Computed values

## Cs2PdAuCl5 (#123)
HSE06 results
theoretical lowest direct bandgap: 2.05 eV
theoretical density: 4.35 g cm⁻³
energy relative to the most stable decomposition products: 56 meV/atom

## Li3GaGeO5 (Pna21)
r²SCAN results
theoretical lowest direct bandgap: 4.14 eV

## CuAsCl (P-3m1)
HSE06 results
theoretical lowest direct bandgap: 0.93 eV

## NaAg2BiO4 (P2/c)
HSE06 results
theoretical lowest direct bandgap: 1.19 eV

## LiVMo3O12 (#1)
HSE06 results
theoretical lowest direct bandgap: 3.37 eV

## SrPoO3 (#161)
HSE06 results
theoretical lowest direct bandgap: 3.00 eV
theoretical density: 6.61 g cm⁻³
energy relative to the most stable decomposition products: 15 meV/atom

## CuBe2BS4 (#113)
HSE06 results
theoretical lowest direct bandgap: 3.43 eV

## LiPHF5 (#2)
HSE06 results
theoretical lowest direct bandgap: 10.21 eV

## matlockite-type strontium fluoroiodide
HSE06 results
theoretical lowest direct bandgap: 5.53 eV

## calcium cyanamide (#166)
HSE06 results
theoretical lowest direct bandgap: 5.59 eV
theoretical density: 2.28 g cm⁻³
energy relative to the most stable decomposition products: -430 meV/atom
experiment: density = 2.29 g/cm³ (hexagonal, 298 K)

## PbAl2O4 (Ama2)
r²SCAN results
theoretical lowest direct bandgap: 4.24 eV

## silver gallium sulfide (#21)
HSE06 results
theoretical lowest direct bandgap: 2.05 eV
experiment: AgGaS2 (chalcopyrite, I-42d): band gap = 2.55 eV

## KLi2(CO3)F (P6322)
HSE06+D3 results
theoretical lowest direct bandgap: 7.02 eV
theoretical density: 2.25 g cm⁻³
energy relative to the most stable decomposition products: 7 meV/atom

## sodium hydroxide (#129)
HSE06 results
theoretical lowest direct bandgap: 4.99 eV

## PZT 50/50 (#146)
HSE06 results
theoretical lowest direct bandgap: 3.86 eV

## Mg3Al2O6 (#12)
HSE06 results
theoretical lowest direct bandgap: 6.96 eV
theoretical density: 3.66 g cm⁻³
energy relative to the most stable decomposition products: 107 meV/atom

## In4As2Se3 (P1)
HSE06 results
theoretical lowest direct bandgap: 1.20 eV

## TaO2 (P21/c)
HSE06 results
theoretical lowest direct bandgap: 1.37 eV
experiment: TaO2 (P42/mnm): band gap = 0.3 eV (film, spectroscopic ellipsometry)

## Rb3SeS2 (#189)
HSE06 results
theoretical lowest direct bandgap: 2.35 eV

## CsAgZnTe2 (#119)
r²SCAN+rVV10 results
theoretical lowest direct bandgap: 1.11 eV

## neodymium tantalate (#15)
r²SCAN results
remark: 4f levels left out
theoretical lowest direct bandgap: 4.79 eV

## KNbTeS (#186)
HSE06 results
theoretical lowest direct bandgap: 1.33 eV

## Ba2HgAs2 (#59)
r²SCAN results
theoretical lowest direct bandgap: 0.34 eV

## Pb3WO6 (#146)
HSE06 results
theoretical lowest direct bandgap: 3.31 eV